Calculated properties

r2SCAN+rVV10 predicts that MoAlB MAB phase(001) surface (Cmcm) (9.3 Å slab) has a calculated energy band gap of 0.00 eV. In experiments on bulk MoAlB (Cmcm), the band gap is 0 eV (a metal, no gap).

PBE0@PBE gives a free-standing 2D crystal of ordered GaTe0.5Se0.5 (P3m1) (1 monolayer) a calculated energy band gap of 2.60 eV. As measured, GaTe0.5Se0.5 (alloy, monoclinic, C2/m) has a band gap of 1.8 eV (nanostructure, photoluminescence).

LAK predicts that ZnSn2O5(001) surface (Cmcm) (5.2 Å slab) has a calculated energy band gap of 0.36 eV.

r2SCAN+D3(BJ) gives a sheet of SnGeSSe3 (Cm) (1 layer) a calculated energy band gap of 0.53 eV.